Computed values

| formula | space group | observed | theory | remark | formation energy per atom [eV/atom] |
|---|---|---|---|---|---|
| SnWS₂Te₂ | P6̄m2 | - | PBEsol | doubtful: it includes the strain energy of another functional's geometry | -0.12 |
| manganese hafnium hydride MnHfH₆ | R3̄m | - | LDA | doubtful: it includes the strain energy of another functional's geometry | -0.20 |
| intermetallic ZnZr₃ | Pmmn | - | HSE06 | doubtful: it includes the strain energy of another functional's geometry | -0.06 |
| intermetallic LuCuGa | P6₃/mmc | - | PBEsol | - | -0.51 |
| BeZn₂Ge₃As₆ | C2 | - | r2SCAN | - | -0.22 |
| AlPTeSe3 | P1 | - | MACE-MPA-0+D3(BJ) (machine-learned potential) | - | -0.27 |
| CoNi5 | P-6m2 | - | LDA | - | 0.02 |
| ordered MgSi₀.₅Ge₀.₅Se₃ | R3 | - | rMS-RPBEl | - | -0.50 |
| intermetallic Ni₂AuGa | P4/mmm | - | HSE06 | - | -0.22 |
| Y2Sc2Se3S | Pm | - | PBEsol | - | -1.87 |
| Sc3AlC | Cmmm | - | r2SCAN | - | -0.65 |
| hafnium zirconium gallium oxide HfZr₅Ga₃O₃ | Cm | - | MACE-MPA-0 (machine-learned potential) | doubtful: it relaxed to a cell whose proportions differ from the given one's by over 8% | -1.43 |
| LaY3Te4F4 | P2/m | - | PBEsol | - | -2.52 |
| antifluorite dirubidium oxide | Fm3̄m | formation enthalpy -339 kJ/mol (298 K) | PBEsol | - | -0.99 |
| ordered Zn₀.₆Hg₀.₄Te | R3m | - | N12 | - | -0.28 |
| ordered AgIn₀.₅Ga₀.₅Br₂I₂ | P1 | - | PBEsol | - | -0.69 |
| potassium silver telluride KAgTe | P6̄2m | - | SevenNet-l3i5 (machine-learned potential) | - | -0.59 |
| iridium germanide IrGe | R3̄m | IrGe (Pnma): formation enthalpy -66.2 kJ/mol (by direct synthesis calorimetry) | PBEsol | - | -0.08 |
| WRe₂S₅Te | Cm | - | optB86b-vdW | doubtful: it includes the strain energy of another functional's geometry | -0.49 |
| lutetium palladium germanide Lu₂Pd₂Ge | Immm | - | r2SCAN | - | -0.89 |
| MoMn2Pt | P4/mmm | - | optB88-vdW | doubtful | -0.13 |
| CaZr₂SeO₈ | Cmmm | - | PBEsol | - | -2.41 |
| SrSbAs₂ | C2/m | - | r2SCAN+D3(BJ) | - | -0.65 |
| intermetallic Sc₃HfAl₈ | P3m1 | - | BEEF-vdW | - | -0.47 |